Calculated properties

r2SCAN+SOC gives trigonal In7Sn2 (#162) a ΔE_f of 0.05 eV atom⁻¹.
DFT (LDA) gives tetragonal Cs2BiOF5 (#107) (remark: doubtful: it includes the strain energy of another functional's geometry) a ΔE_f of -2.34 eV atom⁻¹.
MS-B86bl predicts that orthorhombic VNiIrPt (#47) has a ΔE_f of -0.44 eV atom⁻¹.
rSCAN gives cubic NiCuAl2 (#225) a ΔE_f of -0.46 eV atom⁻¹.
DFT (r2SCAN) gives tetragonal YLu5Ru4In2 (#139) a ΔE_f of -0.55 eV atom⁻¹.
rVV10 predicts that tetragonal RhNi2Mg3 (#123) has a ΔE_f of -0.30 eV atom⁻¹.
SevenNet-l3i5 (machine-learned potential) gives rhombohedral In4BPSb4 (#160) a ΔE_f of 0.26 eV atom⁻¹.
DFT (r2SCAN) predicts that Ac2Lu2Te3S3 (Cm) has a ΔE_f of -2.08 eV atom⁻¹.
DFT (PBEsol) predicts that tetragonal Mn3ReGa4Si4 (#107) has a ΔE_f of -0.35 eV atom⁻¹.
rVV10 predicts that trigonal Sn4Te2S3Se3 (#156) has a ΔE_f of -0.29 eV atom⁻¹.
MACE-MPA-0 (machine-learned potential) predicts that cubic LuCo4Au (#216) has a ΔE_f of -0.19 eV atom⁻¹.
r2SCAN+rVV10 predicts that monoclinic Rb4HIBr2 (#10) has a ΔE_f of -1.58 eV atom⁻¹.
DFT (PBEsol) predicts that monoclinic La2YCu3O6 (#12) has a ΔE_f of -2.34 eV atom⁻¹.
As measured, SiC (phase not stated) has a formation enthalpy of -65.3 kJ/mol (298 K, marked uncertain). hybrid DFT (HSE06) predicts that trigonal SiC (#156) has a ΔE_f of -0.31 eV atom⁻¹.
DFT (LDA) predicts that orthorhombic Cs2P2SO5 (#44) (remark: doubtful: it includes the strain energy of another functional's geometry) has a ΔE_f of -2.14 eV atom⁻¹.
Measurements on IrGe (Pnma) find a formation enthalpy of -0.343 eV per atom (by direct synthesis calorimetry). DFT (r2SCAN) gives hexagonal IrGe (#194) a ΔE_f of -0.30 eV atom⁻¹.
DFT (PBEsol) gives trigonal BaCaZn2Ag2 (#164) a ΔE_f of -0.25 eV atom⁻¹.
TM gives ScAuC2 (Amm2) a ΔE_f of 0.33 eV atom⁻¹.
DFT (PBEsol) predicts that tetragonal LaIr2In2 (#139) has a ΔE_f of -0.23 eV atom⁻¹.
DFT (PBEsol) gives stannite Cu2HgSiTe4 (#121) a ΔE_f of -0.08 eV atom⁻¹.
WC gives triclinic Mg2Au4Se3S5 (#1) a ΔE_f of -0.38 eV atom⁻¹.
PET-OMAD-S (machine-learned potential) gives MgCd4S5 (R3m) a ΔE_f of -0.79 eV atom⁻¹.
AM05 predicts that tetragonal CsRbCaCl4 (#107) has a ΔE_f of -2.14 eV atom⁻¹.
DFT (r2SCAN) gives tetragonal Sc4CS3 (#139) a ΔE_f of -1.84 eV atom⁻¹.